cubic SbNa3
functional: r2SCAN
V/N: 25.7 Å³/atom
experiment: SbNa3 (P63/mmc): volume = 29.48 Å³/atom (diffraction)

cubic AuIn5S8 [F-43m, no. 216]
functional: PBE
minimum optical phonon frequency ω_min at the Γ point (imaginary modes negative): 38.73 1/cm

LaCuOS [P4/nmm], +3% uniaxial strain along [110]
functional: PBEsol
strain energy per atom: 5.126 meV atom⁻¹
uniaxial stress (tension positive): 3.388 GPa

orthorhombic ZrTiH2 [Pmmm, no. 47], (010) plane strained biaxially by +1%
functional: PBE
density of electronic states g(E) within roughly 0.2 eV on either side of the Fermi level: 0.592 states/eV per atom
average Fermi velocity: 2.758 10⁵ m/s
strain energy per atom: 1.492 meV atom⁻¹
mean in-plane stress σ∥ (positive = tensile): 2.162 GPa

Ta2W3Ge5Si5 [Cm], -2.4% uniaxial strain along [010]
functional: r2SCAN
density of electronic states g(E) within roughly 0.4 eV on either side of the Fermi level: 0.234 states/eV per atom

rhombohedral Li2NbBiO6 [R-3, no. 148]
functional: WC
remark: doubtful: it includes the strain energy of another functional's geometry
enthalpy of formation: -1.92 eV/atom

CuBiOTe [P4/nmm], +1.5% uniaxial strain along [001]
functional: PET-OMAD-S (machine-learned potential)
V/N: 19.2 Å³/atom

trigonal In3B3P5As [P3m1, no. 156]
functional: MACE-MPA-0 (machine-learned potential)
V/N: 18.9 Å³/atom

monoclinic H2CdO2, uniaxial [100] strain of -1%
functional: PBEsol
V/N: 9.8 Å³/atom
experiment: unstrained H2CdO2 (Cm): volume = 9.85 Å³/atom (diffraction)

trigonal WSiC2 [P3m1, no. 156], [1-100], [0001] shear strain component = +1.5%
functional: PET-OMat-S (machine-learned potential)
strain energy per atom: 0.465 meV atom⁻¹
τ_shear: 0.733 GPa

trigonal BAlAsSb [P3m1, no. 156]
functional: PBEsol
remark: without LO-TO splitting
highest Γ-point phonon frequency: 539 1/cm

tetragonal SnCd2Se3 [I4/mmm, no. 139], (100) plane strained biaxially by +2.4%
functional: PBE
V/N: 25.7 Å³/atom

ZrTi4Nb3N8 [R3m], +3% uniaxial strain along [0001]
functional: LDA
a-axis lattice constant: 2.995 Å
cell parameter along the c axis: 61.53 Å
ρ: 7.017 g/cc
average nearest-neighbor distance: 2.129 Å
minimum first-shell distance around N: 2.087 Å
maximum first-shell N–neighbour separation r_max: 2.244 Å

δ-GaSe [P63mc]
functional: MS2
calculated Eg: 1.29 eV
experiment: GaSe (P63mc): band gap = 2.3 eV (film, 3 layers, 77 K, scanning tunnelling spectroscopy)

rhombohedral TmFe6Co6C6 [R-3m, no. 166]
functional: PBE
enthalpy of formation: 0.05 eV/atom

TiPtS2Se2 [P3m1]
functional: PET-OMat-S (machine-learned potential)
remark: doubtful: it includes the strain energy of another functional's geometry
enthalpy of formation: -0.78 eV/atom

cubic PbSrTi2O6 [Fm-3m, no. 225], uniaxial [001] strain of -2%
functional: PBE
calculated min. direct gap: 1.869 eV

SrMnSi [P4/nmm]
functional: LDA
net magnetic moment μ: 0.62 μB per atom

orthorhombic NaBiZr2O6 [Pmm2, no. 25]
functional: SevenNet-l3i5 (machine-learned potential)
minimum optical phonon frequency ω_min at the Γ point (imaginary modes negative): -51.69 1/cm

hexagonal hafnium(IV) carbide (HfC) [P63/mmc, no. 194]
functional: PBEsol
remark: doubtful: it includes the strain energy of another functional's geometry
energy per atom referenced to form 1 in space group P63mc: -322.6 meV atom⁻¹

orthorhombic ZrTiSi2 [Pmc21, no. 26], (001) plane strained biaxially by +2.4%
functional: SevenNet-l3i5 (machine-learned potential)
V/N: 17.0 Å³/atom

orthorhombic NiCu3 [Pmmm, no. 47], (001) plane strained biaxially by -2.4%
functional: MEAM (force field)
V/N: 11.3 Å³/atom

trigonal cadmium tin diarsenide (CdSnAs2) [P3m1, no. 156], at 2 GPa
functional: PBE+D3
V/N: 27.8 Å³/atom

tetragonal Bi2RuFeO6 [P4/mmm, no. 123]
functional: PBE
density of electronic states g(E) within roughly 0.2 eV on either side of the Fermi level: 0.410 states/eV per atom
spin polarisation in the vicinity of the Fermi level: -48.53 %
largest on-site spin moment: 3.479 μ_B

GaAlAs2 [P1], P1 order
functional: r2SCAN
V/N: 22.8 Å³/atom

trigonal AgHgFeF6 [P-31c, no. 163]
functional: PBE+U
V/N: 14.9 Å³/atom

rocksalt zirconium(IV) carbide
functional: PBE
ρ: 6.552 g/cc
average nearest-neighbor distance: 2.356 Å
a-axis lattice constant: 4.713 Å
average of the 6 shortest interatomic distances from the Zr site: 2.356 Å
experiment: density = 6.59 g/cm³ (B1 (NaCl)), a = 4.689 Å (NaCl type)

tetragonal RuCo2Ni [P4/mmm, no. 123]
functional: WC
remark: not the ground state
net magnetic moment μ: 0.77 μB per atom

monoclinic In3GaSe4 [Cm, no. 8], +3.6% uniaxial deformation along [010], cell otherwise fixed
functional: PBE+D3(BJ)
minimum optical phonon frequency ω_min at the Γ point (imaginary modes negative): 40.56 1/cm

tetragonal KLiH2S2 [P-4m2, no. 115], at 8 GPa
functional: PBE+D3(BJ)
me*: 0.35 m_0

trigonal GaAl2As3 [P3m1, no. 156]
functional: HSE06@PBE
calculated min. direct gap: 1.912 eV

Ag2AuIn3Sn2 [Pm]
functional: SevenNet-l3i5 (machine-learned potential)
remark: without LO-TO splitting
highest Γ-point phonon frequency: 136 1/cm